Calculated properties

Task: estimate the PET-MAD-S 1.6 (machine-learned potential) result for Sn4S5Se3 [Cm, #8] ((001) biaxial strain, ε = -1%).
Answer: strain-induced change in total energy 1.532 meV atom⁻¹ and avg. in-plane stress (+ = tension) -1.022 GPa

Task: estimate the DFT (r2SCAN) result for In2GaAlSb4 [P-4m2, #115].
Answer: theoretical Eg 0.4 eV

Task: estimate the SCAN result for MnSe [P6_3/mmc, #194] (remark: not the ground state; doubtful: it relaxed to a cell whose proportions differ from the given one's by over 8%).
Answer: average volume per atom 21 A^3/atom
In experiments on MnSe (P63mc), the volume is 24.70 Å³/atom (diffraction).

Q: What does WC give for WReO6 [P4/mmm, #123]?
A: The density of electronic states g(E) within roughly 0.2 eV on either side of the Fermi level is 0.165 states/eV per atom.